Calculated properties

Calculations on rhombohedral AlRu<sub>4</sub>Hf<sub>3</sub> in R-3m with DFT-PBEsol yield a bulk modulus B<sub>0</sub> of 216 GPa.
Calculations on orthorhombic AlIn<sub>4</sub>P<sub>4</sub>Sb in Imm2 with DFT-PBEsol yield a bulk modulus B<sub>0</sub> of 64 GPa.
With MACE-MPA-0 (machine-learned potential), we obtain for rhombohedral GaCu<sub>2</sub>AuMg<sub>4</sub> in R-3m a bulk modulus B<sub>0</sub> of 61 GPa.
With SevenNet-0 (machine-learned potential), we obtain for LaRu12B6 in R-3m a bulk modulus B<sub>0</sub> of 201 GPa.
Calculations on cubic In<sub>2</sub>PdRh in Fm-3m with HISS yield a bulk modulus B<sub>0</sub> of 158 GPa.
With DFT-r2SCAN, we obtain for monoclinic Tl<sub>2</sub>ScYSe<sub>4</sub> in P2/m a bulk modulus B<sub>0</sub> of 45 GPa.
Calculations on Cd3Y4Fe2 in P2/m with DFT-PBEsol yield a bulk modulus B<sub>0</sub> of 63 GPa.
Calculations on cubic LaH<sub>2</sub> with HSEsol yield a bulk modulus B<sub>0</sub> of 69 GPa. Experiment gives LaH2 (Fm-3m) a bulk modulus of 66.7 GPa (at room temperature, by high-pressure x-ray diffraction).
Calculations on orthorhombic Sc<sub>2</sub>AsSe in Pmmn with PET-MAD-S 1.6 (machine-learned potential) yield a bulk modulus B<sub>0</sub> of 80 GPa.
Calculations on orthorhombic WTi<sub>3</sub> in Immm with DFT-r2SCAN yield a bulk modulus B<sub>0</sub> of 140 GPa.
With DFT-PBEsol, we obtain for tetragonal SnPt<sub>6</sub>W in P4/mmm a bulk modulus B<sub>0</sub> of 252 GPa.
Calculations on rhombohedral Hg<sub>4</sub>SSe<sub>2</sub>Te in R3m with PET-MAD-S 1.6 (machine-learned potential) yield a bulk modulus B<sub>0</sub> of 45 GPa.
Calculations on Mo4IrPt2Ni in Amm2 with MACE-MPA-0 (machine-learned potential) yield a bulk modulus B<sub>0</sub> of 261 GPa.
Calculations on orthorhombic CdCu<sub>2</sub>SiS<sub>2</sub>Se<sub>2</sub> in Fmm2 with MACE-MPA-0 (machine-learned potential) yield a bulk modulus B<sub>0</sub> of 62 GPa.
Calculations on rhombohedral In<sub>5</sub>N<sub>2</sub>PAs<sub>2</sub> in R3m with PET-MAD-S 1.6 (machine-learned potential) yield a bulk modulus B<sub>0</sub> of 77 GPa.
Calculations on rhombohedral Cr<sub>3</sub>Te<sub>4</sub> in R-3 with DFT-PBEsol yield a bulk modulus B<sub>0</sub> of 52 GPa. Experiment gives Cr3Te4 (C2/m) a bulk modulus of 43 GPa (powder, synchrotron XRD in diamond anvil cell to 30 GPa).
With SevenNet-0+D3(BJ) (machine-learned potential), we obtain for orthorhombic Ca<sub>2</sub>Cs<sub>2</sub>H<sub>2</sub>Cl<sub>3</sub>F in Cmcm a bulk modulus B<sub>0</sub> of 29 GPa.
Calculations on HfV2In in P4/mmm with PET-OMat-S (machine-learned potential) (remark: not the ground state) yield a bulk modulus B<sub>0</sub> of 108 GPa.
With DFT-PBEsol, we obtain for InAlO3 in R3c a bulk modulus B<sub>0</sub> of 181 GPa.
Calculations on cubic CdAg<sub>7</sub> in Fm-3m with SevenNet-0 (machine-learned potential) yield a bulk modulus B<sub>0</sub> of 87 GPa.
Calculations on Au3NO3Se in R3c with DFT-r2SCAN yield a bulk modulus B<sub>0</sub> of 59 GPa.
With DFT (LDA), we obtain for cubic InRhZrMg in F-43m a bulk modulus B<sub>0</sub> of 139 GPa.
With DFT-PBEsol, we obtain for monoclinic TaNb<sub>2</sub>C<sub>2</sub> in C2/c a bulk modulus B<sub>0</sub> of 251 GPa.
Calculations on tetragonal AuNaRb<sub>2</sub>H<sub>6</sub> in I4/mmm with PET-MAD-S 1.6 (machine-learned potential) yield a bulk modulus B<sub>0</sub> of 15 GPa.